First-principles data

According to r2SCAN+rVV10, orthorhombic Te4 Ti1 W1 (space group Cmm2, orthorhombic) has a theoretical band gap of 0.0 eV.
At the HSE06 level, Ti4CrCN4 (space group I4mm) shows a theoretical band gap of 0.0 eV.
According to HSE06, orthorhombic S3 Sc2 (space group Fddd, orthorhombic) has a theoretical band gap of 2.0 eV. Experimentally, it has a band gap of 2.53 eV (powder, diffuse reflection spectroscopy).
According to SCAN, tetragonal In1 Pd7 (space group I4/mmm, tetragonal) (at 7.5 GPa) has a theoretical band gap of 0.0 eV.
At the PBEsol level, rhombohedral Ag3 Bi1 Na1 Rb2 Sb1 (space group R3m, rhombohedral) shows a theoretical band gap of 0.9 eV.
At the LDA level, trigonal As1 Ca1 O6 Sb1 (space group P-31m, trigonal) (on the lattice of SrSbAsO6) shows a theoretical band gap of 2.6 eV.
At the PBEsol level, trigonal ordered GaP0.375Sb0.625 (space group P3m1, trigonal) (on the lattice of Ga8As3Sb5) shows a theoretical band gap of 0.0 eV.
At the vdW-DF-C09 level, trigonal Ba3 Ca1 O9 Sn2 (space group P-3m1, trigonal) (-3% biaxial strain in the (10-10) plane) shows a theoretical band gap of 0.0 eV.